Simulation summary

Formula & Space group & System & observed & Functional & Remark & Volume [Å³ per atom] \\
\hline
InB4P3As2 & Imm2 & - & - & HSE06 hybrid DFT & - & 14.6 \\
Pt & Cmcm & - & Pt (Fm-3m): volume 15.09 Å³/atom (diffraction) & DFT-LDA & - & 14.8 \\
AgPd$_{3}$ & C2/m & - & - & EAM (force field) & - & 15.2 \\
Ge$_{3}$NiPd$_{2}$Ti$_{3}$ & Amm2 & - & - & r2SCAN+rVV10 & - & 14.8 \\
Sn3Ge3N8 & R-3m & - & - & PET-MAD-S 1.6 (machine-learned potential) & - & 11.5 \\
Hf$_{2}$NbSe$_{2}$Te$_{4}$ & P3m1 & +1% uniaxial deformation along [11$\bar{2}$0] & - & r2SCAN+D3(BJ)-ATM & - & 27.9 \\
ZnCd5S4Te2 & P1 & - & - & DFT (PBEsol) & - & 26.4 \\
AlLa$_{2}$Te & P4/mmm & - & - & HSE06 hybrid DFT & - & 33.2 \\
Ga$_{5}$Sc$_{4}$Si$_{3}$ & Cm & - & - & HSE06 hybrid DFT & - & 17.7 \\
C$_{4}$GeSi$_{5}$ & Cm & - & - & r2SCAN meta-GGA & - & 12.0 \\
InSc$_{2}$Zr & Pmm2 & - & - & DFT (PBEsol) & - & 22.3 \\
CaO$_{2}$Zn & Cmcm & - & - & rigid-ion Morse (force field) & - & 12.4 \\
PtTaZn$_{2}$ & P4mm & - & - & DFT (PBEsol) & - & 14.7 \\
Ag2CuSbSe4 & I-4 & - & - & r2SCAN+D3(BJ) & - & 25.3 \\
CS$_{2}$ & R$\bar{3}$c & under an applied pressure of 4 GPa & - & r2SCAN+D3(BJ) & - & 20.0 \\
AuGaMg$_{2}$Sr & I4mm & - & - & PET-OMAD-S (machine-learned potential) & - & 23.4 \\
GeSiTa$_{2}$Zr$_{2}$ & Imma & - & - & GAM & - & 18.0 \\
Eu$_{2}$Pd$_{3}$ & Immm & - & - & r2SCAN meta-GGA & - & 22.1 \\
C$_{3}$Nb$_{2}$Si$_{3}$W$_{4}$ & P3m1 & - & - & HSE06 hybrid DFT & - & 12.8 \\
BaCaNi & P2$_{1}$/m & - & - & SevenNet-0 (machine-learned potential) & doubtful: it relaxed to a cell whose proportions differ from the given one's by over 8% & 34.4 \\
LaPtSi & I4$_{1}$md & - & - & DFT (PBEsol) & - & 21.6 \\
BeK$_{3}$P$_{2}$Rb & R3m & - & - & SevenNet-l3i5+D3(BJ) (machine-learned potential) & - & 31.3 \\
HfTiWN3 & I4mm & - & - & r2SCAN+SOC & - & 10.6 \\
GaInSe$_{2}$ & P3m1 & - & - & vdW-DF & - & 31.1 \\